DFT results

[PBEsol] tetragonal BaCd2AgGe in #107: volume = 24 A^3/atom
[PET-MAD-S 1.6 (machine-learned potential)] tetragonal Mo2Ge in #139: volume = 15 A^3/atom
[PBEsol] monoclinic CaAl4O7 in #15: static dielectric constant ε0 = 15; vs measured: static permittivity 8.45 (powder, microwave dielectric measurement)
[r²SCAN] orthorhombic TiPdSi2 in #31: electron-phonon mass enhancement parameter λ = 0.570, average distance an electron travels between collisions at room temperature = 2.594 nm
[AM05] orthorhombic Mn2Fe2HfZrSi4 in #21 (remark: doubtful: it includes the strain energy of another functional's geometry): E_form = -0.7 eV/atom
[PBEsol] tetragonal BaZn2InSn in #119, at the lattice parameters of BaAu2InSn: phonon-limited basal-plane resistivity at room temperature = 17.57 μΩ·cm, 300 K lattice-scattering resistivity along c = 47.08 μΩ·cm, electron-phonon mass enhancement parameter λ = 0.466, average distance an electron travels between collisions at room temperature = 7.573 nm
[PBEsol] tetragonal BaCaSb in #129 (remark: doubtful: the average over energy may be far from the value at the Fermi level itself, and can even change the other way): N(E) within ~0.2 eV of EF = 1.603 states/eV per atom
[TASK] monoclinic Ga3AlSb3As in #8: hole effective mass (harmonic mean over directions) = 0.119 m0
[PBEsol] cubic Na2AuCl in #225: C44 = 2.15 GPa, isotropic Poisson ratio (VRH) = 0.372
[WC] In4Al2As3P3 in P3m1: calculated minimum vertical band gap = 0.488 eV
[r²SCAN] hexagonal RbLiO2 in #194: me* = 0.46 m0
[LDA] tetragonal SrCoSi6 in #123: E_form = -0.3 eV/atom
[mBEEF] monoclinic CsRbThSnS4 in #10 (remark: doubtful): hole effective mass (harmonic mean over directions) = 0.646 m0
[evGW0@r2SCAN] monoclinic Ga5NPAs3 in #8: calculated band gap = 0.8 eV
[PET-MAD-S 1.6 (machine-learned potential)] hexagonal Y3CuPbS7 in #173: E_form = -1.6 eV/atom
[r²SCAN] monoclinic Ta2WCN2 in #6: electron-phonon resistivity at 300 K = 15 μΩ·cm
[r²SCAN] cubic WAl in #227: K0 = 216 GPa
[PBEsol] trigonal LiYS2 in #164 (remark: without LO-TO splitting): highest Γ-point phonon frequency = 378 cm^-1
[HSE03] 2H-SiC in P63mc, +1.2% uniaxial strain along [1-100]: calculated minimum vertical band gap = 4.742 eV; vs measured: unstrained SiC (3C, F-43m): smallest direct gap 6.0 eV (298 K)
[r²SCAN] orthorhombic InGaAl3As5 in #44 (remark: without LO-TO splitting): highest Γ-point phonon frequency = 385 cm^-1
[r²SCAN] trigonal HgSnSeTe in #156, at the lattice parameters of HgZnSeTe: N(E) within ~0.4 eV of EF = 0.206 states/eV per atom
[r2SCAN+rVV10] Sn4Se3S3 in P2/m: N(E) within ~0.4 eV of EF = 0.361 states/eV per atom, max. Γ phonon freq. (computed cell) = 267.4 cm^-1, energy of mixing ΔE_mix (reference states: Sn2Se3 and Sn2S3, both in space group R-3m) = 7.635 meV/atom
[r²SCAN] orthorhombic Sr2CuO3 in #71: lattice parameter along the a axis = 3.510 angstrom, lattice constant b = 3.929 angstrom, c lattice constant = 12.59 angstrom, crystal density = 5.487 g/cc, average nearest-neighbor distance = 2.133 angstrom, smallest first-neighbour distance of copper = 1.939 angstrom; vs measured: a = 3.503, b = 3.916, c = 12.716 Å (diffraction, on the paper's own axes)
[HISS] rhombohedral Ba2SrMnReO8 in #160: maximum spin magnetic moment on a single atom = 1.672 μ_B